Computed values

- cobalt(II) tellurite (CoTeO$_{3}$) [No. 62]: HSE06 calculated minimum direct energy gap 3.86 eV, ρ$_{calc}$ 6.44 g/cc
- CuPt-type InGaP$_{2}$: HSE06 calculated minimum direct energy gap 1.54 eV [experimental value: band gap = 1.8 eV (CuPt-ordered, 298 K, spontaneously ordered sample, approximate value)]
- β-Ge3N4 [P63/m]: HSE06 calculated minimum direct energy gap 3.62 eV, calculated fundamental gap including spin–orbit effects 3.62 eV
- CdIn2GeAs4 [I-42m]: HSEsol calculated minimum direct energy gap 0.47 eV, calculated fundamental gap including spin–orbit effects 0.38 eV, ρ$_{calc}$ 5.69 g/cc, energy relative to competing phases 6 meV per atom
- wurtz-kesterite Ag$_{2}$ZnSiS$_{4}$: HSE06 calculated minimum direct energy gap 3.10 eV, calculated fundamental gap including spin–orbit effects 2.99 eV [experimental value: band gap = 3.28 eV (monoclinic, direct)]
- MgZnO$_{2}$ [No. 26]: r²SCAN calculated minimum direct energy gap 2.66 eV [experimental value: MgZnO2 (alloy, P63mc): band gap = 4.5 eV (film)]
- Ca$_{6}$HfO$_{8}$ [No. 225]: HSE06 calculated minimum direct energy gap 5.85 eV, calculated fundamental gap including spin–orbit effects 5.80 eV
- ZnAlPSe [No. 160]: HSE06 calculated minimum direct energy gap 3.16 eV, calculated fundamental gap including spin–orbit effects 2.81 eV
- monoclinic dilithium carbonate: HSE06 calculated minimum direct energy gap 7.43 eV, ρ$_{calc}$ 2.09 g/cc, energy relative to competing phases -235 meV per atom [experimental value: optical gap = 7.5 eV (roughly, between 7.1 and 7.6 eV by the onset's assumed shape, at 295 K, by reflection electron energy loss spectroscopy), density = 2.11 g/cm³ (273 K)]
- Hg$_{2}$W$_{2}$O$_{7}$ [No. 13]: HSE06 calculated minimum direct energy gap 3.61 eV
- SnTaNbO6 [Cm]: HSE06 calculated minimum direct energy gap 3.61 eV, calculated fundamental gap including spin–orbit effects 3.10 eV
- ScSbS$_{3}$ [No. 166]: HSE06 calculated minimum direct energy gap 1.68 eV
- Sb4Te3S3 [Cm]: HSE06 calculated minimum direct energy gap 0.32 eV, calculated fundamental gap including spin–orbit effects 0.06 eV
- Gd$_{2}$O$_{2}$(SeO$_{4}$) [No. 121]: HSE06 calculated minimum direct energy gap 5.76 eV, calculated fundamental gap including spin–orbit effects 5.55 eV
- tetrasodium silicate (Na$_{4}$SiO$_{4}$) [No. 2]: HSE06 calculated minimum direct energy gap 5.13 eV
- Bi3AsTe3S3 [R3m]: HSE06 calculated minimum direct energy gap 0.40 eV
- Li$_{2}$MnSiS$_{4}$ [No. 82]: HSE06 calculated minimum direct energy gap 4.05 eV
- OsSbTe [No. 14]: HSE06 calculated minimum direct energy gap 1.79 eV, calculated fundamental gap including spin–orbit effects 1.40 eV
- cuprous phosphate (Cu$_{3}$PO$_{4}$) [No. 164]: HSE06 calculated minimum direct energy gap 2.46 eV
- Be$_{5}$Te$_{3}$Se$_{2}$ [No. 5]: HSE06 calculated minimum direct energy gap 3.24 eV, calculated fundamental gap including spin–orbit effects 2.61 eV
- PbIn$_{2}$S$_{4}$ [No. 12]: HSE06 calculated minimum direct energy gap 2.18 eV
- Ga$_{2}$GeTe$_{4}$ [No. 82]: HSE06 calculated minimum direct energy gap 1.62 eV
- bixbyite In2O3 [Ia-3]: r2SCANh calculated minimum direct energy gap 2.49 eV, ρ$_{calc}$ 7.11 g/cc, energy relative to competing phases -537 meV per atom [experimental value: band gap = 2.7 eV, density = 7.179 g/cm³ (D5_3)]
- Pb$_{3}$Mg$_{2}$O$_{8}$ [No. 186]: HSE06 calculated minimum direct energy gap 2.09 eV, calculated fundamental gap including spin–orbit effects 2.09 eV, ρ$_{calc}$ 7.75 g/cc, energy relative to competing phases 72 meV per atom
- Ca4Al6O12S [I-43m]: HSE06 calculated minimum direct energy gap 4.96 eV
- ScGa3N4 [Cm]: HSE06 calculated minimum direct energy gap 3.44 eV
- olivine-type beryllium aluminium oxide: HSE06 calculated minimum direct energy gap 8.38 eV, ρ$_{calc}$ 3.72 g/cc, energy relative to competing phases -17 meV per atom [experimental value: band gap = 9.0 eV (approximate value), density = 3.65 g/cm³ (orthorhombic, 298 K)]
- ZnIn2Se4 [I-4]: HSE06 calculated minimum direct energy gap 1.94 eV [experimental value: smallest direct gap = 1.82 eV (thiogallate, 300 K, optical)]
- PbPtSe [No. 198]: HSE06 calculated minimum direct energy gap 0.43 eV
- LaSiBO$_{5}$ stillwellite [No. 144]: HSE06 calculated minimum direct energy gap 7.18 eV
- cubic ZrO2 [Fm-3m], no spin: r²SCAN calculated minimum direct energy gap 4.29 eV [experimental value: ZrO2 (monoclinic, P21/c): smallest direct gap = 5.3 eV (electron energy loss spectroscopy)]
- β-silver vanadium trioxide [No. 8]: HSE06 calculated minimum direct energy gap 2.78 eV